Calculated properties

We ran HSE on Pb$_6$S$_5$Se (space group C2/m) and found that its formation energy per atom is -0.57 eV per atom.

When ordered Hf$_{0.5}$Zr$_{0.5}$SnO$_4$ (space group Immm) is calculated with GW (G0W0 from HSE06), the calculated E$_{gap}$ is 4.58 eV.

When NiNbP2 (space group P63/mmc) is calculated with SevenNet-l3i5 (machine-learned potential) (remark: without LO-TO splitting), the highest optical phonon frequency at Γ is 419 1/cm.

When Ag2CdVTe4 (space group I-42m) (-0.5% uniaxial strain along [001]) is calculated with LDA, the DOS within ~0.2 eV of E$_F$ is 0.419 states/eV per atom, the spin polarization P close to the Fermi level is 96.67 % and the largest atomic spin magnetic moment is 1.153 μ_B.

We ran GGA-PBEsol on Ta$_4$WCr (space group P4/mmm) and found that its bulk modulus B$_0$ is 230 GPa.

When TaRh$_2$Al (space group P4/mmm) is calculated with GGA-PBEsol, the formation energy per atom is -0.81 eV per atom.

We ran r²SCAN-L on TiNiCu (space group I4mm) and found that its mean atomic volume is 12.8 Å³ per atom.

When cinnabar-type mercuric oxide is calculated with rVV10, the calculated E$_{gap}$ is 1.09 eV. As measured, HgO (Pnma) has a band gap of 1.9 eV (powder).